Computed values

1. Ba2HgH6 (Fm-3m, #225): DFT (r2SCAN) average volume per atom 15.3 Å^3/atom
2. Ba2CdSb2 (Cmc2_1, #36): hybrid DFT (HSE06) magnetic moment per atom 0.00 Bohr magnetons per atom
3. Li2NiMnO4 (P2/m, #10): r²SCAN+U magnetic moment per atom 0.00 Bohr magnetons per atom
4. Ti7Ta2 (P-62m, #189): DFT (r2SCAN) average volume per atom 17.4 Å^3/atom
5. NaZnSb (P6_3mc, #186): DFT-PBE average volume per atom 26.9 Å^3/atom; vs experiment: NaZnSb (P4/nmm): volume 24.61 Å³/atom (diffraction)
6. CaH2 (Fm-3m, #225), gap: HSE06, wavelength: 589, thickness: 500: r²SCAN+rVV10 with independent particles and HSE06's gap, at long wavelengths static refractive index in the independent-particle approximation 1.86, Δn(ω→0) in the IPA 0.000
7. RbAuBr4 (P2_1/c, #14), gap: HSE06, wavelength: 589, thickness: 500: r²SCAN+rVV10 with independent particles and HSE06's gap, at long wavelengths static refractive index in the independent-particle approximation 2.15, Δn(ω→0) in the IPA 0.261; vs experiment: RbAuBr4 (phase not stated): refractive index 2.02 (at 589 nm, middle principal value)
8. Y2ThMn4Ge4 (I4/mmm, #139): DFT (r2SCAN) ΔEf -0.66 eV atom⁻¹
9. CoPSe (Fdd2, #43): DFT-PBEsol magnetic moment per atom 0.00 Bohr magnetons per atom
10. Ba3(PO4)2 (R-3m, #166): r²SCAN+rVV10 magnetic moment per atom 0.00 Bohr magnetons per atom
11. PbHfO3 (R3c): hybrid DFT (HSE06) magnetic moment per atom 0.00 Bohr magnetons per atom
12. Na2AuBi (Cmme, #67): DFT (r2SCAN) ΔEf -0.42 eV atom⁻¹
13. Fe3O4 (Imma): r²SCANh ΔEf -1.75 eV atom⁻¹; vs experiment: Fe3O4 (Fd-3m): formation enthalpy -1120 kJ/mol (298 K, thermochemical tables)
14. KIO3 (R3c): an optimally tuned hybrid (PBE-based, with a spin-orbit correction) min. direct gap minus Eg (optimally tuned hybrid DFT) 0.00 eV
15. CsKPt3Se4 (Cmme, #67): r²SCAN+rVV10 mass density 7.36 g/cm^3, decomposition energy ΔEd (compound minus competing phases) 24 meV atom⁻¹, crystal binding energy relative to isolated atoms 4.20 eV atom⁻¹
16. Sr4HfN4 (P-1, #2): DFT-PBE magnetic moment per atom 0.00 Bohr magnetons per atom
17. Ba3PbS (R-3, #148): DFT-PBE ΔEf -1.02 eV atom⁻¹
18. Li3NbO4 (P-43m, #215): DFT (r2SCAN) average volume per atom 11.3 Å^3/atom; vs experiment: Li3NbO4 (C2/m): volume 9.39 Å³/atom (20 K, diffraction)
19. Na3Sc2(PO4)3 (Cc, #9): hybrid DFT (HSE06) calculated bandgap energy 6.83 eV
20. SrYbSi2P4 (C2, #5): r²SCAN+rVV10 ΔEf -0.80 eV atom⁻¹
21. KFeO2 (I-42d, #122): r²SCAN linear response, mean field T_N^MFA (linear response) 1512 K
22. BiSCl (Pnma, #62): hybrid DFT (HSE06) calculated bandgap energy 2.69 eV; vs experiment: band gap 1.89 eV (SbSI type)
23. K5Ni2Sn7As6 (P3m1, #156): DFT (r2SCAN) mass density 4.74 g/cm^3, decomposition energy ΔEd (compound minus competing phases) 28 meV atom⁻¹, crystal binding energy relative to isolated atoms 3.08 eV atom⁻¹, density of states at the Fermi energy 0.15 per eV per atom
24. Ra3BaO4 (P63/mmc): DFT (r2SCAN) mass density 8.00 g/cm^3, decomposition energy ΔEd (compound minus competing phases) 19 meV atom⁻¹, crystal binding energy relative to isolated atoms 4.77 eV atom⁻¹
25. Ca2Ni5O8 (Immm, #71): PBE+U average volume per atom 11.0 Å^3/atom
26. Lu4Os3Ga5 (Amm2, #38): DFT-PBE magnetic moment per atom 0.00 Bohr magnetons per atom
27. MgMnO3 (R-3, #148): r²SCAN+U ΔEf -2.39 eV atom⁻¹
28. K2CaSc2S5 (R3m, #160): r²SCAN+rVV10 mass density 2.66 g/cm^3, decomposition energy ΔEd (compound minus competing phases) 63 meV atom⁻¹, crystal binding energy relative to isolated atoms 4.87 eV atom⁻¹
29. V4O7 (I-4, #82): DFT-PBE calculated bandgap energy 0.00 eV; vs experiment: V4O7 (P-1): band gap 0.15 eV
30. RbAuO2 (Cmcm): HSE06 with spin-orbit coupling calculated bandgap energy 3.38 eV
31. Li5Mo3O8 (R3m, #160): hybrid DFT (HSE06) calculated bandgap energy 0.61 eV
32. Na4Si5N8 (C2, #5): hybrid DFT (HSE06) magnetic moment per atom 0.00 Bohr magnetons per atom